How well do first-principles methods describe LaInO3 (Pnma)?

Volume
- calculated, r2SCAN: 15.71 Å³/atom
- experiment: 13.97 Å³/atom (295 K, diffraction)